Benchmark for K3Lu(PO4)2 (P-3)

Volume: measured: 14.68 Å³/atom (diffraction) | calculated: r2SCAN0 14.52 Å³/atom; DFT-r2SCAN 14.65 Å³/atom